When Zn<sub>3</sub>Zr<sub>2</sub>Si (space group Pmm2, orthorhombic) is calculated with SevenNet-0 (machine-learned potential), the bulk elastic modulus is 109 GPa.
We ran PBEsol on CuPt<sub>2</sub>Y<sub>2</sub> (space group Immm, orthorhombic) and found that its bulk elastic modulus is 127 GPa.
We ran PET-OMAD-S (machine-learned potential) on Ta<sub>2</sub>Hf<sub>2</sub>CN (space group Cmmm, orthorhombic) and found that its bulk elastic modulus is 220 GPa.
We ran HSE06 on W5Cr (space group P4/mmm) and found that its bulk elastic modulus is 322 GPa.
As measured, MgSe (Fm-3m) has a bulk modulus of 62.8 GPa (powder, energy-dispersive X-ray diffraction under pressure). When magnesium selenide (space group Cmc2<sub>1</sub>, orthorhombic) is calculated with r2SCAN, the bulk elastic modulus is 50 GPa.
Experiment gives TaB2 (AlB2-type hexagonal, P6/mmm) a bulk modulus of 336.3 GPa (powder, equation of state from high-pressure X-ray diffraction). When tantalum diboride (space group R-3m, rhombohedral) is calculated with PBEsol, the bulk elastic modulus is 267 GPa.
We ran PBEsol on InPtMg (space group F-43m, cubic) and found that its bulk elastic modulus is 93 GPa.
When AlMo<sub>5</sub> (space group Cmmm, orthorhombic) is calculated with HSE06, the bulk elastic modulus is 253 GPa.
When SnCdRhRu (space group F-43m, cubic) is calculated with rev-vdW-DF2, the bulk elastic modulus is 174 GPa.
We ran LDA on SrBaGe (space group F-43m, cubic) and found that its bulk elastic modulus is 27 GPa.
When ScCdPt4 (space group F-43m) is calculated with PBEsol, the bulk elastic modulus is 197 GPa.
When ScTiN (space group P-6m2) is calculated with PET-OMAD-S (machine-learned potential), the bulk elastic modulus is 119 GPa.
When LiBaAs (space group P-6m2) is calculated with optB88-vdW, the bulk elastic modulus is 36 GPa.
When Al<sub>4</sub>GaInP<sub>6</sub> (space group P3m1, trigonal) is calculated with PET-MAD-S 1.6 (machine-learned potential), the bulk elastic modulus is 78 GPa.
When MgSrNI (space group P6<sub>3</sub>mc, hexagonal) is calculated with PET-OMAD-S (machine-learned potential), the bulk elastic modulus is 57 GPa.
We ran PBEsol on Al<sub>3</sub>NbTi<sub>2</sub> (space group P-6m2, hexagonal) and found that its bulk elastic modulus is 122 GPa.
We ran PET-OMat-S (machine-learned potential) on Lu2TeSeH2 (space group P-6m2) (1 + 1 superlattice) and found that its bulk elastic modulus is 71 GPa.
When Nb2VAlN2 (space group Imm2) is calculated with PET-OMat-S (machine-learned potential), the bulk elastic modulus is 197 GPa.
We ran SevenNet-l3i5 (machine-learned potential) on Rb<sub>2</sub>H<sub>2</sub>SSe (space group Pm, monoclinic) and found that its bulk elastic modulus is 8 GPa.
When SrMgAg2In2 (space group P-3m1) is calculated with HSE06, the bulk elastic modulus is 45 GPa.
When FeBi2 (space group I4/mcm) is calculated with HSE06 (remark: doubtful), the bulk elastic modulus is 57 GPa.
When In<sub>2</sub>HgCu<sub>2</sub>S<sub>5</sub> (space group Cm, monoclinic) is calculated with PBEsol, the bulk elastic modulus is 72 GPa.
When Nb6PtGa (space group Pm-3) is calculated with PBEsol, the bulk elastic modulus is 198 GPa.
We ran PBEsol on V<sub>2</sub>ZrC<sub>2</sub> (space group R-3m, rhombohedral) and found that its bulk elastic modulus is 218 GPa.